Simulation summary

When monoclinic Li₂Ga₂SeS₃ (space group C2) is calculated with r²SCAN, the onset energy of strong light absorption (abs. coeff. 10/μm) is 3.955 eV, the reflectance at 589 nm is 16.75 %, the refractive index at 589 nm is 2.386, the optical constant k at λ = 589 nm is 0.000, the refractive index at 193 nm is 2.434 and the optical constant k at λ = 193 nm is 1.578.
We ran GGA-PBEsol on the orthorhombic FrAgS(100) surface (space group Cmcm) (film thickness 10.7 Å) and found that its CBM depth below vacuum is 2.56 eV.
We ran r²SCAN on a (101)-oriented film of Nb₂Co (thickness ≈ 10 Å, Fe substituted for the outermost Co) and found that its electron work function is 4.18 eV.
We ran HSE on a neutral Pd vacancy (site 1 of 5) in MgPd14In (space group P4/mmm) (32-atom cell) and found that its electronic density of states near the Fermi level (within about 0.4 eV) is 0.766 states/eV per atom.
When the (110) surface of MgPd5Al4 (space group P4/mmm) (4.3 Å film) is calculated with GGA-PBEsol, the electron work function is 4.57 eV.
When a neutral barium-site vacancy (V(Ba)) in tetragonal Ba₂SrHf₂O₇ (space group I4/mmm) (simulation box of 24 atoms) is calculated with r²SCAN, the total spin moment per cell is 2 μB and the largest on-site spin moment is 0.272 μB.
When the tetragonal TaPd₂Cu(110) surface (space group P4/mmm) (film thickness 4.0 Å) is calculated with r2SCAN+SOC, the surface energy γ is 2.07 J/m².
When WRu2Ir (space group Cmcm) is calculated with HSE, the mean atomic volume is 13.9 A^3/atom.
We ran r²SCAN on P substituting for B (next to 1 B and 2 C) in YB2C (space group Pbam) (1 in 16) and found that its unit-cell parameter a is 6.802 Å, its b is 6.851 Å, its c is 3.787 Å, its average distance from the dopant site to its 3 nearest neighbors is 1.814 Å and its volume change per atom is 2.506 %.
We ran AM05 on a carbon dopant on a nitrogen site (C(N)) in tetragonal Ca₂BeN₂ (space group I4/mmm) (1 of 10 replaced) (remark: doubtful: it includes the strain energy of another functional's geometry) and found that its substitutional energy is 3.87 eV.
We ran HISS+SOC on orthorhombic Y₄PtCu₃ (space group Pmm2) and found that its electronic density of states near the Fermi level (within about 0.4 eV) is 0.566 states/eV per atom.
In the lab, BaO (Fm-3m) shows an electron affinity of 0.57 eV (powder, quoted from Tsou and Hensley). When the NiAs-type BaO(112̄0) surface (film thickness 3.7 Å) is calculated with SCAN+rVV10, the CBM depth below vacuum is 0.74 eV.